When cubic trihafnium tetranitride (space group I-43d) (+1.5% isotropic strain within the (110) plane) is calculated with r2SCAN, the volume per atom is 11.0 Å³ per atom. In the lab, unstrained Hf3N4 (I-43d) shows a volume of 10.75 Å³/atom (diffraction).
When RbYbS2 (space group P63/mmc) is calculated with MACE-MPA-0 (machine-learned potential) (remark: doubtful: it relaxed to a cell whose proportions differ from the given one's by over 8%), the volume per atom is 29.6 Å³ per atom. In the lab, RbYbS2 (R-3m) shows a volume of 26.11 Å³/atom (293 K, diffraction).
We ran SevenNet-l3i5 (machine-learned potential) on ZnSiO3 (zinc metasilicate) (space group R32) and found that its volume per atom is 9.2 Å³ per atom. As measured, ZnSiO3 (C2/c) has a volume of 11.05 Å³/atom (diffraction).
We ran PBEsol on the indium gallium tungsten oxide InGaWO6 (space group P-31c) ([0001] axis strained uniaxially by -1.5%) and found that its volume per atom is 11.3 Å³ per atom.
We ran SOGGA on orthorhombic PdTi martensite ([001] axis strained uniaxially by +0.5%) and found that its volume per atom is 15.0 Å³ per atom. Measurements on unstrained PdTi (Pm-3m) find a volume of 16.08 Å³/atom (diffraction).
We ran PET-OMAD-S (machine-learned potential) on Cs2SO3 (space group P-3m1) and found that its volume per atom is 23.0 Å³ per atom.
When intermetallic Nb3Mo5 (space group P4/mmm) is calculated with r2SCAN+SOC, the volume per atom is 16.4 Å³ per atom.
When AlAsLaP (space group Cm) is calculated with PET-OMat-S+D3(BJ) (machine-learned potential), the volume per atom is 25.2 Å³ per atom.